| Compound | Symmetry | Case | Method | Cell volume per atom [Å^3/atom] | lab value |
|---|---|---|---|---|---|
| SrAg5 | P6/mmm, no. 191 | - | rev-vdW-DF2 | 21.9 | volume = 21.47 Å³/atom (diffraction) |
| RhPtIr2 | P4/mmm, no. 123 | - | PET-OMat-S (machine-learned potential) | 15.0 | - |
| graphite (C) | P63/mmc | at 4 GPa | rev-vdW-DF2 | 8.1 | C (P63/mmc) at ambient pressure: volume = 8.82 Å³/atom (diffraction) |
| FeSi-type PdAl | - | - | DFT (PBEsol) | 14.3 | - |
| scheelite-type PbMoO4 | - | - | DFT (LDA) | 13.9 | volume = 14.90 Å³/atom (diffraction) |
| AlBP2 | R3m, no. 160 | - | DFT (PBEsol) | 15.8 | - |
| 2H-SiC | P63mc, no. 186 | -1.2% uniaxial strain parallel to [0001] | Vashishta (force field) | 10.1 | unstrained SiC (P63mc): volume = 10.34 Å³/atom (diffraction) |
| hexagonal close-packed Mg | - | - | DFT (PBE) | 22.9 | volume = 23.79 Å³/atom (diffraction) |
| Na | Im-3m, no. 229 | - | DFT (PBE) | 37.2 | volume = 39.49 Å³/atom (293 K, diffraction) |
| hexagonal close-packed Y | - | - | PET-OMAD-S (machine-learned potential) | 31.3 | volume = 33.18 Å³/atom (diffraction) |
| zincblende ZnS | - | pressurized to 7.5 GPa | DFT (LDA) | 17.4 | ZnS (F-43m) at ambient pressure: volume = 20.51 Å³/atom (diffraction) |
| rock-salt RbCl | Fm-3m | - | DFT (PBEsol) | 35.1 | volume = 35.63 Å³/atom (diffraction) |